{"formula": "cubic FeNbSb", "sg": "F-43m, No. 216", "case": "(110) face, film 4.2 angstroms in thickness", "xc": "r2SCAN+rVV10", "remark": "doubtful: the gap is so narrow that the bands may be crossed or inverted", "computed minimum direct band gap [eV]": 0.241}
{"formula": "rock salt ZnO", "measured": "ZnO (P63mc): band gap 3.37 eV (powder, 10 K, photoluminescence)", "xc": "PBEsol+D3(BJ)", "computed minimum direct band gap [eV]": 2.550}
{"formula": "monoclinic WSSe", "sg": "Cm, No. 8", "case": "two-dimensional (2D) nanosheet, 1 layer thick", "measured": "WSSe (alloy, P63/mmc): optical gap 1.77 eV (1 layer, micro-photoluminescence peak)", "xc": "HSE06@PBE", "computed minimum direct band gap [eV]": 2.229}
{"formula": "monoclinic GaIn3Se4", "sg": "Cm, No. 8", "case": "two-dimensional (2D) nanosheet, 1 layer thick", "xc": "HSE06@PBE", "computed minimum direct band gap [eV]": 2.382}
{"formula": "monoclinic AlB3N2P2", "sg": "Cm, No. 8", "case": "(010) face, film 4.6 angstroms in thickness", "xc": "PBE+D3", "computed minimum direct band gap [eV]": 0.549}
{"formula": "trigonal HgCdSTe", "sg": "P3m1, No. 156", "case": "(11-20) face, film 4.4 angstroms in thickness", "xc": "PW91", "computed minimum direct band gap [eV]": 1.972}
{"formula": "trigonal LuF3", "sg": "P-3m1, No. 164", "case": "(10-10) face, film 6.7 angstroms in thickness", "xc": "revPBE", "computed minimum direct band gap [eV]": 7.225}
{"formula": "rhombohedral Al4P3As", "sg": "R3m, No. 160", "case": "(11-20) face, film 9.8 angstroms in thickness", "xc": "HSE06 hybrid DFT", "computed minimum direct band gap [eV]": 1.869}